MnThTe3 (space group Cmcm) was studied in r2SCAN, where its calculated smallest direct band-gap energy Eg,dir equals 0.81 eV.

Within HSE06, Ag3SbTe3 (space group R3c) is found to have a calculated smallest direct band-gap energy Eg,dir of 1.42 eV.

Within r2SCAN, rhombohedral CaMnF6 (space group R-3) is found to have a calculated smallest direct band-gap energy Eg,dir of 3.58 eV.

triclinic LiV3O6 (space group P1) was studied in r²SCAN+U, where its calculated smallest direct band-gap energy Eg,dir equals 0.31 eV.

orthorhombic Hg3IBr5 (space group Cmc21) was studied in HSE06, where its calculated smallest direct band-gap energy Eg,dir equals 3.08 eV.

β-mercury peroxide was studied in HSE06, where its calculated smallest direct band-gap energy Eg,dir equals 2.14 eV.

Within HSE06, rhombohedral GeIrSe3 (space group R-3) is found to have a calculated smallest direct band-gap energy Eg,dir of 1.33 eV.

monoclinic Rb2CuTaSe4 (space group C2) was studied in HSE06, where its calculated smallest direct band-gap energy Eg,dir equals 2.82 eV.

cubic strontium titanate was studied in r²SCANh, where its calculated smallest direct band-gap energy Eg,dir equals 3.47 eV, its density equals 5.15 g/cm3 and its energy above the convex hull of competing phases equals -48 meV/atom. In the lab, it shows a smallest direct gap of 3.77 eV (cubic perovskite, single crystal, 300 K, spectroscopic ellipsometry) and a density of 5.13 g/cm³ (isometric, single crystal).

Within r2SCAN, rhombohedral Ta2O3I4 (space group R3) is found to have a calculated smallest direct band-gap energy Eg,dir of 2.01 eV.

Within HSE06, Be3SbN3 (space group P-3) is found to have a calculated smallest direct band-gap energy Eg,dir of 2.76 eV.

orthorhombic (H3O)KSO4 (space group Pna21) was studied in r²SCAN+rVV10, where its calculated smallest direct band-gap energy Eg,dir equals 5.98 eV.